[r²SCAN] InCs3F6 (P21/c, #14): total magnetic moment per atom = 0.00 μB per atom
[r²SCAN] MgGeO3 (C2/m, #12): volume = 10.8 Å³/atom; vs experiment: MgGeO3 (C2/c): volume = 10.88 Å³/atom (293 K, diffraction)
[r²SCAN] CdI2 (P42/nmc): electron effective mass for density of states calculations = 0.27 m₀, effective electron mass m_n* in the direction of lowest mass = 0.27 m₀, maximum directional electron effective mass = 0.30 m₀, vertical energy gap from the conduction band edge to the next band up = 1.23 eV, density of states effective mass of holes m_dh = 3.42 m₀, smallest principal effective mass of holes = 1.33 m₀
[r2SCAN+rVV10] SBr3Cl (Pc, #7): total magnetic moment per atom = 0.00 μB per atom
[r2SCAN+rVV10] Cs3SbBr6 (Fm-3m): volume = 45.1 Å³/atom
[r2SCAN with the coupling to phonons] RhMgTe (F-43m, #216): Sommerfeld constant γ from r2SCAN = 5.04 mJ/(mol K²)
[r²SCAN] Pt9Si (Cmmm): hyperbolic bandwidth = 0.00 eV, CIE 1976 a,b chroma = 5, CIE 1976 lightness (L*) = 86, CIELAB red–green component = 0.00, CIE b* = 5, lowest of the three principal plasma energies = 4.23 eV
[r2SCAN, of the electrons alone, at long wavelengths] GaLaO3 (I4/mcm, #140): n = 2.163, birefringence magnitude = 0.062
[r²SCAN] ZrBa4B9N9F12 (C2, #5): E_f = -2.69 eV per atom
[r²SCAN] Al4Ni2Li (P4/mmm, #123): volume = 13.5 Å³/atom
[PBEsol] ordered Rb0.5Na0.5NbO3 (P4mm, #99): E_f = -2.53 eV per atom
[r²SCAN] Ga2Ca (P63/mmc, #194): ρ_ph(300 K) along the best-conducting direction (r2SCAN) = 25.83 μΩ-cm, r2SCAN electrical resistivity anisotropy ratio (max/min) = 2.12, electrical resistivity due to phonon scattering at 77 K, calculated with Ziman's formula and the r2SCAN functional = 4.86 μΩ-cm, temperature coefficient of the phonon-limited resistivity at 300 K in r2SCAN = 0.36 % per K, Drude momentum relaxation time at T = 300 K calculated with r²SCAN = 42.4 fs, intraband plasma energy at the r2SCAN level = 1.92 eV